{"compound": "ZnLiGe", "space_group": "F-43m, no. 216", "method": "AM05", "remark": "without LO-TO splitting", "highest phonon wavenumber at q = 0 (without LO–TO splitting) [cm⁻¹]": 449}
{"compound": "In3Sc5N8", "space_group": "Immm, no. 71", "method": "r2SCAN", "remark": "without LO-TO splitting", "highest phonon wavenumber at q = 0 (without LO–TO splitting) [cm⁻¹]": 614}
{"compound": "SnAuCu", "space_group": "I4/mmm, no. 139", "system": "+4.5% uniaxial strain along [110]", "method": "MACE-MPA-0 (machine-learned potential)", "remark": "without LO-TO splitting", "highest phonon wavenumber at q = 0 (without LO–TO splitting) [cm⁻¹]": 162}
{"compound": "NiPtFe", "space_group": "I4mm, no. 107", "method": "PET-OMat-S (machine-learned potential)", "remark": "without LO-TO splitting", "highest phonon wavenumber at q = 0 (without LO–TO splitting) [cm⁻¹]": 258}
{"compound": "Sn2KCsO3", "space_group": "C2, no. 5", "system": "on the lattice of CsKPb2O3", "method": "r2SCAN", "remark": "without LO-TO splitting", "highest phonon wavenumber at q = 0 (without LO–TO splitting) [cm⁻¹]": 665}
{"compound": "HfPtNiZn", "space_group": "F-43m", "system": "-1% biaxial strain in the (111) plane", "method": "HSE06", "remark": "without LO-TO splitting", "highest phonon wavenumber at q = 0 (without LO–TO splitting) [cm⁻¹]": 174}
{"compound": "La2SrS2H4", "space_group": "I4/mmm, no. 139", "system": "on the lattice of SrAc2S2H4", "method": "PBEsol+D3(BJ)+SOC", "remark": "without LO-TO splitting", "highest phonon wavenumber at q = 0 (without LO–TO splitting) [cm⁻¹]": 1015}
{"compound": "Nb5Pt", "space_group": "Cmmm", "method": "r2SCAN", "remark": "without LO-TO splitting", "highest phonon wavenumber at q = 0 (without LO–TO splitting) [cm⁻¹]": 241}
{"compound": "Au2TiHf", "space_group": "P4mm, no. 99", "system": "at 2.5 GPa", "method": "PET-OMat-S (machine-learned potential)", "remark": "without LO-TO splitting", "highest phonon wavenumber at q = 0 (without LO–TO splitting) [cm⁻¹]": 248}
{"compound": "ZnS", "space_group": "R3m, no. 160", "system": "+3% biaxial strain in the (0001) plane", "method": "HSE06", "remark": "without LO-TO splitting", "highest phonon wavenumber at q = 0 (without LO–TO splitting) [cm⁻¹]": 330, "experiment": "unstrained ZnS (F-43m): highest zone-centre phonon = 276.9 cm⁻¹ (inelastic neutron scattering at room temperature)"}
{"compound": "AuCs2Br", "space_group": "P4/mmm, no. 123", "system": "on the lattice of Cs2AuCl", "method": "SevenNet-l3i5 (machine-learned potential)", "remark": "without LO-TO splitting", "highest phonon wavenumber at q = 0 (without LO–TO splitting) [cm⁻¹]": 76}
{"compound": "Ta2ZrNbN4", "space_group": "Pmm2, no. 25", "method": "MACE-MPA-0 (machine-learned potential)", "remark": "without LO-TO splitting", "highest phonon wavenumber at q = 0 (without LO–TO splitting) [cm⁻¹]": 626}